DFT results

compound  symmetry  system  method  remark  result  experimental value
Co-Ni-Cu compound CoNiCu2  Pmm2  uniaxial strain ∥ [100]: +2%  DFT (PBE)  -  total magnetic moment per atom 0.51 μ_B/atom  -
indium orthotantalate (InTaO4)  Cmmm  -  DFT (PBE)  -  lattice parameter along the a axis 6.833 Å; lattice constant b 7.097 Å; cell length c 3.166 Å; mass density 7.783 g/cm^3; average nearest-neighbor distance 2.023 Å; min. In–1NN distance 2.140 Å  -
C3Ge2Si5  R3m  at p = 1.5 GPa  GFN1-xTB (tight binding)  -  calculated band gap 0.00 eV  -
GeO4Ti  Cmmm  -  HSE06 hybrid DFT  -  calculated band gap 2.91 eV  -
Ta-Cu compound TaCu  Cmmm  in the TaAg lattice  PET-OMat-S (machine-learned potential)  without LO-TO splitting  top zone-centre optical mode 109 cm^-1  -
Pb2ZrSnO6  I4mm  -  TPSS  -  conduction-band effective mass 0.32 m₀  -
Pt-Ni compound PtNi2  I4/mmm  uniaxial strain ∥ [110]: +0.8%  PET-OMat-S (machine-learned potential)  -  ΔE vs. the undeformed cell 0.484 meV per atom; σ (uniaxial, tension positive) 1.511 GPa  -
K2SbNbO6  Fm-3m  -  SevenNet-l3i5 (machine-learned potential)  -  VRH shear modulus G 107.2 GPa; isotropic Young's modulus in the Voigt–Reuss–Hill (VRH) scheme 265.2 GPa; C11 360.1 GPa; C12 71.40 GPa; C44 87.77 GPa; Poisson's ratio νH in the Hill approximation 0.236  -
silicon(IV) oxide (SiO2)  I4_1/amd  -  DFT (PBE)  -  calculated band gap 5.76 eV  SiO2 (phase not stated): band gap 9.0 eV (300 K)
Fe-Pt-Ni compound Fe6PtNi  P4/mmm  uniaxial strain ∥ [110]: +0.75%  PET-OMat-S (machine-learned potential)  doubtful: it relaxed to a cell whose proportions differ from the given one's by over 8%  ΔE vs. the undeformed cell 0.178 meV per atom; σ (uniaxial, tension positive) 0.520 GPa  -
α-titanium  -  biaxially strained by +1.5% in the (0001) plane  GFN1-xTB (tight binding)  -  mean atomic volume 18.6 Å3/atom  unstrained Ti (P63/mmc): volume 17.66 Å³/atom (diffraction)
IrSbTe  Pca2_1  -  DFT (PBE)  -  conduction-band effective mass 0.52 m₀  -
lanthanum dititanate pyrochlore  -  uniaxial strain ∥ [110]: -1.5%  DFT (PBE)  -  mean atomic volume 13.0 Å3/atom  unstrained La2Ti2O7 (P21): volume 12.65 Å³/atom (diffraction)
Mg3InAlO6 (magnesium indium aluminum oxide)  R3m  -  SevenNet-0 (machine-learned potential)  -  lowest zone-centre optic mode frequency (negative when imaginary) -85.09 cm^-1  -
Sn2S3Te  R-3m  +2% uniaxial strain along [11-20], other dimensions held  PET-OMAD-S (machine-learned potential)  -  ΔE vs. the undeformed cell 1.900 meV per atom; σ (uniaxial, tension positive) 1.187 GPa  -
Co-Fe compound CoFe3  P4/mmm  (001)-plane biaxial strain: +1.5%, cell clamped out of plane  DFT (PBEsol)  -  total magnetic moment per atom 2.31 μ_B/atom  unstrained Fe0.75Co0.25 (alloy, Im-3m): saturation moment per atom 2.45 μB (magnetization)